Calculated properties

Q: What does GW (G₀W₀@HSE06) give for Cd2ZnO3 [Imm2]?
A: The calculated band gap is 2.05 eV.

Q: What does G₀W₀@r²SCAN, plus r²SCAN's shift by spin-orbit coupling give for marcasite FeTe2 [Pnnm] (on the r2SCAN structure)?
A: The calculated band gap is 0.60 eV.
Measurements on it find a band gap of 0.92 eV (marcasite, polycrystal, thermal gap, from data above 600 K).

Q: What does HSE06 give for O3 Sb1 Yb1 [R-3]?
A: The calculated band gap is 3.27 eV.

Task: estimate the GW (G₀W₀@r²SCAN) result for Cu2GaAlTe4 [I-4].
Answer: calculated band gap 1.71 eV
In the lab, Cu2GaAlTe4 (alloy, I-42d) shows a band gap of 1.65 eV (film, optical absorption).

Task: estimate the HSE06 result for Ag2 O9 P3 [P63/mcm].
Answer: calculated band gap 0.13 eV

Task: estimate the G₀W₀@PBE result for Cu1 La3 O2 S3 [Pnma] (structure relaxed at the r²SCAN level).
Answer: calculated band gap 2.05 eV

Q: What does GW (G₀W₀@r²SCAN) give for Cd4 O1 S3 [Pmn21]?
A: The calculated band gap is 2.05 eV.

Q: What does HSE06 give for Cs6 O6 Pa1 [R-3]?
A: The calculated band gap is 0.47 eV.